Calculated properties

Na2Ge2O5 in C2/m by PBE0 => calculated minimum direct energy gap 4.689 eV
CuInSiSe4 in I-4 by MS0 => CBM effective mass 0.19 m_0
VRbCl6 in #12 by LDA => average volume per atom 25.2 A^3/atom
alpha-calcium metal, +3% [111] uniaxial strain by OFR2 => average volume per atom 42.2 A^3/atom [measured: unstrained Ca (Fm-3m): volume = 43.63 Å³/atom (299 K, diffraction)]
BiInCdMg in #47 by MACE-MPA-0 (machine-learned potential) (remark: doubtful: it relaxed to a cell whose proportions differ from the given one's by over 8%) => average volume per atom 26.1 A^3/atom
In4MgAs4Se in #160 by PET-OMAD-S+D3(BJ) (machine-learned potential) => lowest zone-center optical phonon frequency (negative if imaginary) 26.05 cm-1
ScTlF6 in #148, at p = 5 GPa by MACE-MPA-0 (machine-learned potential) => lowest zone-center optical phonon frequency (negative if imaginary) 74.28 cm-1
Ga4Sb3P in P-43m, -4.5% uniaxial strain along [111], other dimensions held by HISS (remark: doubtful) => calculated minimum direct energy gap 1.036 eV
CaCs2Te2 in #72 by HSE12 => average volume per atom 50.8 A^3/atom
K2BaSnI6 in R3, +1.6% uniaxial strain along [11-20] by HSE06 => average lateral strain -0.661 %
KGdTe2 in R-3m, +0.8% uniaxial strain along [0001] by r2SCAN0 => maximum site-projected spin moment 6.855 μB
anti-rutile dititanium nitride by PBEsol => unit-cell parameter a 4.903 angstrom, unit-cell parameter c 3.003 angstrom, crystal density 5.049 g/cm³, average nearest-neighbour interatomic distance 2.058 angstrom, shortest Ti–neighbor distance in the first coordination shell 2.058 angstrom, maximum first-shell Ti–neighbour separation r_max 2.059 angstrom [measured: a = 4.945, c = 3.034 Å (database), density = 4.91 g/cm³ (X-ray density)]
Ni4Ru2PtIrSi4 in #107 by rev-vdW-DF2 => formation energy -0.48 eV per atom
GaInSbAs in #6 by SevenNet-l3i5 (machine-learned potential) (remark: without LO-TO splitting) => ω_max(Γ) 217 cm-1
InAuNiSn in P3m1, -0.75% biaxial strain in the (11-20) plane by r²SCAN (remark: doubtful) => E(ε) − E(0) 0.768 meV per atom
AlNiMoTa in #216 by PBEsol => compression modulus 199 GPa